DFT results

[DFT (LDA)] spinel Al2CdO4 (remark: doubtful: it includes the strain energy of another functional's geometry): energy of formation = -2.7 eV per atom [lab value: formation enthalpy = -1917 kJ/mol (298 K, Kubaschewski's thermochemical tables)]
[DFT (r2SCAN)] B4P3Sb (P-43m): energy of mixing from BSb and BP in the F-43m structure = 124.3 meV/atom
[DFT (PBEsol)] ordered chalcopyrite P2SnZn (110) surface, 6.0 Å film: surface energy = 0.8 J/m²
[DFT (PBE)] Mo2ReS8W, 2D slab: work function = 4.1 eV
[DFT (LDA)] Ga3InS2Se2 (P3m1): theoretical widest gap near the Fermi level = 0.719 eV, theoretical gap between filled and empty levels = 0.719 eV
[PET-MAD-S 1.6 (machine-learned potential)] cubic GeMg2, indium on the germanium site, 1 in 16: substitution energy = 1.1 eV
[PBE+D3(BJ)] InSb-I (110) surface, 14.1 Å film: ionization potential = 4.5 eV [lab value: ionisation energy = 4.77 eV (single crystal, (110) face, photoelectric threshold)]
[PET-OMat-S (machine-learned potential)] SeTe2Zn3 (P3m1), neutral zinc vacancy (site 4 of 6), 36-atom cell, from the pure elements: defect formation energy = 1.9 eV
[MACE-MPA-0+D3(BJ) (machine-learned potential)] Cd2GeLi4O8Si (C2): volume = 12 Å³ per atom
[PET-OMat-S (machine-learned potential)] L10 GaTi (P4/mmm): volume = 16 Å³ per atom
[HSE06@PBE] monoclinic InSe, 2D slab, 1 layer: electron affinity = 3.5 eV [lab value: InSe (layered, R3m): electron affinity = 4.45 eV (few layers)]
[DFT (PBEsol)] SeTeZn2 (P2): lattice constant a = 7.117 Å, lattice constant b = 4.110 Å, lattice constant c = 9.276 Å
[DFT (PBEsol)] Al4CuRu (11-20) surface (R-3m), 6.1 Å film: work function = 4.4 eV
[DFT (PBE)] Pd2Pt3 (C2/m), nickel on the palladium site, 1 in 12: net spin moment of the cell = 2.395 μB, largest spin moment on one atom = 0.778 μB
[MACE-MPA-0 (machine-learned potential)] ScAl2GaO6 (Cm) (remark: doubtful: the cell and its end members may not have kept one structure): energy of mixing from ScGa3O6 and ScAl3O6 in the Cm structure = 15.22 meV/atom
[DFT (PBEsol)] hexagonal close-packed Ru (10-10) surface, 9.4 Å film: work function = 4.6 eV [lab value: work function = 4.6 eV (single crystal, (10-10) face, recommended from several methods)]
[PBE+D3(BJ)] HfS4Zr (P21/m): mean spacing of the layers = 5.736 Å
[DFT (r2SCAN)] InPd2Sr2 (P-1), silver on the indium site, 1 in 6: lattice constant a = 6.026 Å, lattice constant b = 6.024 Å, lattice constant c = 8.358 Å, mean distance from the doped site to its 4 nearest neighbours = 2.830 Å, change in volume per atom = -0.741 %
[DFT (LDA)] Hg2SSe (110) surface (Pmc21), 7.4 Å film: ionization potential = 5.6 eV
[RPBE+D3] In2GaSb3 (P3m1): theoretical band gap = 0.0 eV
[SCAN] CNTiZr (P4mm), boron on the carbon site (next to 5 Ti and 1 Zr), 1 in 8 (remark: doubtful: it includes the strain energy of another functional's geometry): substitution energy = 0.9 eV
[optB88-vdW] Ga2AlSbAs2 (I-4m2), (100) surface, 6.2 Å film: ionization potential = 4.9 eV
[PET-OMat-S (machine-learned potential)] Si6TaW2 (001) surface (Fmmm), 20.7 Å film: surface energy = 2.0 J/m²
[DFT (LDA)] Ga2AlSb3 (P3m1), (11-20) surface, 4.4 Å film: ionization potential = 5.0 eV